Simulation summary

Within DFT (r2SCAN), diamond-cubic Ge (Fd-3m) (remark: without LO-TO splitting) is found to have a top optical phonon of 297 cm⁻¹. In experiments on it, the highest zone-centre phonon is 301 cm⁻¹ (diamond type, Raman scattering).
Within vdW-DF2, zinc-blende GaP (remark: without LO-TO splitting) is found to have a top optical phonon of 320 cm⁻¹. As measured, it has a highest zone-centre phonon of 367.3 cm⁻¹ (zinc blende, 300 K, Raman scattering).
tellurobismuthite (Bi2Te3) was studied in vdW-DF2 (remark: without LO-TO splitting), where its top optical phonon equals 125 cm⁻¹. As measured, it has a highest zone-centre phonon of 133 cm⁻¹ (rhombohedral, 300 K, Raman).
stibnite Sb2S3 (Pnma) was studied in vdW-DF3-opt2 (remark: without LO-TO splitting), where its top optical phonon equals 319 cm⁻¹.
rock-salt MgO was studied in rev-vdW-DF2 (remark: without LO-TO splitting), where its top optical phonon equals 382 cm⁻¹. In the lab, it shows a highest zone-centre phonon of 396 cm⁻¹ (rocksalt, single crystal, 300 K, infrared spectroscopic ellipsometry).
Within optB88-vdW, pyrophanite (TiMnO3) (remark: without LO-TO splitting) is found to have a top optical phonon of 628 cm⁻¹. Experiment gives TiMnO3 (R-3) a highest zone-centre phonon of 684 cm⁻¹ (ilmenite, ceramic, 300 K, Raman spectroscopy).
Within HSE06+D3, cubic SnTe (remark: negative for an imaginary frequency, though too near zero to be told from a real one; without LO-TO splitting) is found to have a top optical phonon of -15 cm⁻¹. When SnTe (Fm-3m) is measured, the zone-centre TO phonon is 3.2 meV (rock salt, 4 K).
Within r2SCANh, rock-salt SrSe (Fm-3m) (remark: without LO-TO splitting) is found to have a top optical phonon of 137 cm⁻¹. In the lab, it shows a zone-centre TO phonon of 141 cm⁻¹.
Sc3CrO6 (R-3) was studied in PBE+D3 (remark: without LO-TO splitting), where its top optical phonon equals 677 cm⁻¹.
Within LAK, B1 PbSe (remark: negative for an imaginary frequency, so the structure is unstable in this method; without LO-TO splitting) is found to have a top optical phonon of -50 cm⁻¹. As measured, PbSe (Fm-3m) has a zone-centre TO phonon of 44 cm⁻¹ (300 K).
Within hybrid DFT (HSE06), tetragonal GaAgS2 (remark: without LO-TO splitting) is found to have a top optical phonon of 361 cm⁻¹. Experiment gives it a highest zone-centre phonon of 368 cm⁻¹ (a transverse E mode).
Within DFT (LDA), carobbiite (KF) (remark: without LO-TO splitting) is found to have a top optical phonon of 210 cm⁻¹. In the lab, it shows a highest zone-centre phonon of 185.8 cm⁻¹.
Ga2ZnO4 spinel was studied in optB86b-vdW (remark: without LO-TO splitting), where its top optical phonon equals 676 cm⁻¹. When it is measured, the highest zone-centre phonon is 714 cm⁻¹ (Raman).
Within r2SCAN+U, monoclinic CuO (remark: without LO-TO splitting) is found to have a top optical phonon of 648 cm⁻¹. In the lab, it shows a highest zone-centre phonon of 625 cm⁻¹ (monoclinic (tenorite), powder, 300 K, Raman spectroscopy).
Al2W3O12 (Pbcn) was studied in BEEF-vdW (remark: without LO-TO splitting), where its top optical phonon equals 1019 cm⁻¹.
HgCl (I4/mmm) was studied in r2SCAN+D3 (remark: without LO-TO splitting), where its top optical phonon equals 268 cm⁻¹. Experiment gives HgCl (I4/mmm) a highest zone-centre phonon of 279 cm⁻¹ (Raman and infrared spectroscopy).